Simulation summary

alpha-tin; CHGNet 0.3.0 (machine-learned potential); volume: 36.9 Å³/atom; vs experiment: volume 34.19 Å³/atom (diffraction)
Mg4GeSiO8 (space group P3m1), +0.75% isotropic strain within the (10-10) plane; PBEsol; volume: 10.8 Å³/atom
In4Ga2Sb3As3 (space group P-4m2), +1% uniaxial strain along [110]; PET-OMAD-S (machine-learned potential); volume: 29.4 Å³/atom
Al3P2As (space group P-3m1); PET-OMAD-S (machine-learned potential); volume: 16.6 Å³/atom
Sn2Ge5Si (space group I-42m), +2% isotropic strain within the (001) plane; GFN1-xTB (tight binding); volume: 26.1 Å³/atom
CuAl2-type In2Cu; SevenNet-0 (machine-learned potential); volume: 20.4 Å³/atom
Cu3Ag3Sn2 (space group Pm); PET-OMat-S (machine-learned potential); volume: 18.4 Å³/atom
TiPtAl2 (space group Fm-3m), uniaxial strain ε = +0.5% along [110]; CHGNet 0.3.0 (machine-learned potential); volume: 14.9 Å³/atom
Fe3Pt2Ni5 (space group C2/m), +1.5% isotropic strain within the (001) plane; EAM (force field); volume: 11.6 Å³/atom
Pt5InAl (space group P4/mmm); PET-OMat-S (machine-learned potential); volume: 16.7 Å³/atom
In2GaAlSb4 (space group Pmm2), uniaxial strain ε = -3% along [010]; PET-MAD-S 1.6 (machine-learned potential); volume: 31.6 Å³/atom
Nb3VO8 (space group P2/m), -3% isotropic strain within the (001) plane; SevenNet-0 (machine-learned potential); volume: 12.0 Å³/atom
GaGe2SbTe5 (space group P3m1); rev-vdW-DF2; volume: 28.4 Å³/atom
In3GaAs4 (space group R3m); r2SCAN; volume: 27.1 Å³/atom
Ti3SiO4 (space group Imm2); PET-OMat-S (machine-learned potential); volume: 10.5 Å³/atom
Ta2MoVC4 (space group C2/m), -1% isotropic strain within the (001) plane; PBE; volume: 10.3 Å³/atom
HfZrGe2O8 (space group P-4m2); PBEsol; volume: 12.3 Å³/atom
In7AlP6Sb2 (space group Pm); PET-OMat-S (machine-learned potential); volume: 28.0 Å³/atom
molybdenum phosphide (MoP) (space group P-6m2), at 2.5 gigapascals; PBE; volume: 14.4 Å³/atom; vs experiment: MoP (P-6m2) at ambient pressure: volume 14.35 Å³/atom (diffraction)
Ga2AlNP2 (space group Imm2); PW91; volume: 17.1 Å³/atom
MgHgIn4S8 (space group F-43m), +3% isotropic strain within the (110) plane; MACE-MPA-0 (machine-learned potential); volume: 24.3 Å³/atom
3C-silicon carbide (space group F-43m); PBE; volume: 10.6 Å³/atom; vs experiment: volume 10.35 Å³/atom (diffraction)
HfZrMo2C4 (space group C2/m), -0.8% isotropic strain within the (001) plane; PBEsol; volume: 11.1 Å³/atom
FeCoPt2B4 (space group Pm), +1.6% isotropic strain within the (100) plane; LDA; volume: 9.2 Å³/atom